1. monoclinic Ge2SiN4 (Pm), +2% uniaxial strain along [010]: LDA lattice constant a 7.819 Å, lattice constant b 3.068 Å, lattice constant c 7.830 Å, density 4.673 g/cm³, mean distance to the nearest neighbour 1.781 Å, shortest distance from N to its first shell of neighbours 1.731 Å
2. trigonal HfSiCSn (P3m1): PBE volume 19.0 Å³ per atom
3. orthorhombic perovskite BTO, -1% biaxial strain in the (001) plane: PBE energy relative to the unstrained cell 2.597 meV/atom, mean in-plane stress, positive in tension -3.216 GPa
4. tetragonal SrFe2ZrO6 (P4/mmm): MACE-MPA-0 (machine-learned potential) volume 11.6 Å³ per atom
5. cubic cesium auride (Pm-3m), -0.75% uniaxial strain along [111]: LDA mean electron effective mass 0.18 electron masses
6. orthorhombic potassium aurate (Cmcm), +1% uniaxial strain along [001]: PBE (remark: doubtful: the k-points may have missed a band edge, or a crossing of bands) mean electron effective mass 1.22 electron masses
7. rhombohedral cobalt(III) fluoride (R-3c): MACE-MPA-0 (machine-learned potential) volume 13.4 Å³ per atom [measured: volume = 12.09 Å³/atom (diffraction)]
8. monoclinic WMoSSe3 (Cm): GFN1-xTB (tight binding) lowest optical phonon at the zone centre (negative if imaginary) 91.86 cm⁻¹
9. monoclinic Co4GeSi3 (P21), +1.5% uniaxial strain along [001]: GFN1-xTB (tight binding) volume 11.7 Å³ per atom
10. orthorhombic SnGeSi2O8 (Cmm2), -2% uniaxial strain along [100]: SevenNet-l3i5+D3(BJ) (machine-learned potential) energy relative to the unstrained cell 5.088 meV/atom, uniaxial stress, positive in tension -8.851 GPa
11. zinc-blende GaP (F-43m): PET-OMAD-S (machine-learned potential) Vickers hardness (empirical estimate) 6.795 GPa, longitudinal speed of sound in a polycrystal 5.769 km/s, transverse speed of sound in a polycrystal 3.289 km/s, elastic Debye temperature 400.3 K [measured: Knoop hardness = 9 GPa, longitudinal speed of sound = 6.32 km/s (298 K), transverse speed of sound = 3.75 km/s, Debye temperature = 450 K (zincblende)]
12. tetragonal KLa2TaO6 (P4mm): RPBE mean electron effective mass 0.48 electron masses